According to MACE-MPA-0+D3(BJ) (machine-learned potential), a 2D sheet of indium monosulfide (P6$_3$/mmc, No. 194) (number of layers: 2) has a cleavage energy of 0.33 J m-2.
According to r2SCAN, the (11$\bar{2}$0) face of AgCu (P3m1, No. 156) (film thickness 4.1 Å) has a calculated E$_g$ of 0.00 eV.
In experiments on RhPb2 (I4/mcm), the volume is 21.64 Å³/atom (diffraction). At the PET-OMat-S (machine-learned potential) level, RhPb$_2$ (I4/mcm, No. 140) shows a cell volume per atom of 23.0 Å3/atom.
At the LDA level, the (0001) face of D019 Mg$_3$Sn (film thickness 12.9 Å) (remark: doubtful) shows an average DOS within approximately ±0.2 eV of the Fermi level of 0.406 states/eV per atom.
At the LDA level, the (010) surface of Ru2PtNi (Cm) (8.0 Å film) (remark: doubtful: it includes the strain energy of another functional's geometry) shows a surface energy γ of 3.06 J m-2.
According to PBE0@PBE, Mg$_3$Zn$_2$O$_5$ (Immm, No. 71) has a calculated E$_g$ of 4.90 eV.
According to SCAN, the neutral Ta vacancy (V$_\text{Ta}$) in tantalum nitride (P6$_3$/mmc, No. 194) (supercell of 36 atoms) has an average DOS within approximately ±0.4 eV of the Fermi level of 0.208 states/eV per atom.
According to rev-vdW-DF2, a thin film exposing the (010) face of NiTi (thickness: approx. 10 Å) has a work function Φ of 4.55 eV.
At the PBEsol level, the (11-20) surface of LiSbO3 (R-3) (7.8 Å film) shows an ionization energy of 7.31 eV.
According to r2SCAN+rVV10, the (11$\bar{2}$0) face of wurtzite magnesium telluride (film thickness 6.8 Å) (remark: doubtful: it includes the strain energy of another functional's geometry) has a surface energy γ of 0.45 J m-2.
According to PBE, the (010) face of NbVO$_5$ (Cm, No. 8) (film thickness 9.2 Å) has an ionization energy of 6.42 eV.
According to PBE, the (11$\bar{2}$0) face of Co$_3$Ge$_2$ (P$\bar{6}$m2, No. 187) (film thickness 5.9 Å) has a mean nearest-neighbor separation of 2.382 Å, an extent of the slab's atomic coordinates along the surface normal of 4.352 Å and a minimum distance between any two atoms of 2.298 Å.
According to r2SCAN, the (11$\bar{2}$0) face of Mg$_2$Zn$_3$S$_5$ (R3m, No. 160) (film thickness 3.9 Å) (remark: doubtful: it includes the strain energy of another functional's geometry) has a surface energy γ of 0.48 J m-2.
At the PET-MAD-S 1.6 (machine-learned potential) level, GaAl$_2$H$_9$ (P$\bar{3}$m1, No. 164) shows a cell volume per atom of 10.0 Å3/atom.
According to PBE, the (11$\bar{2}$0) face of LiGeSi (R3m, No. 160) (film thickness 5.8 Å) has a surface energy γ of 0.71 J m-2.
According to PBEsol, the (001) face of D1a MoNi$_4$ (film thickness 5.3 Å) has a mean nearest-neighbor separation of 2.413 Å, an extent of the slab's atomic coordinates along the surface normal of 3.405 Å and a minimum distance between any two atoms of 2.403 Å.